DFT results

According to r2SCAN+SOC, platinum silver silicide (Pt5AgSi) [P4/mmm, #123] has a volume of 15.6 Å³ per atom.
At the r²SCAN level, Ta6CN5 [R32, #155] shows a volume of 10.9 Å³ per atom.
According to HSE, perovskite ZnKF3 [Pm-3m, #221] (at a pressure of 20 GPa) has a volume of 11.4 Å³ per atom. In the lab, ZnKF3 (Pm-3m) at ambient pressure shows a volume of 13.29 Å³/atom (diffraction).
At the r²SCAN level, sodium silver gold selenide (Na2AgAuSe2) [P-6m2, #187] shows a volume of 22.7 Å³ per atom.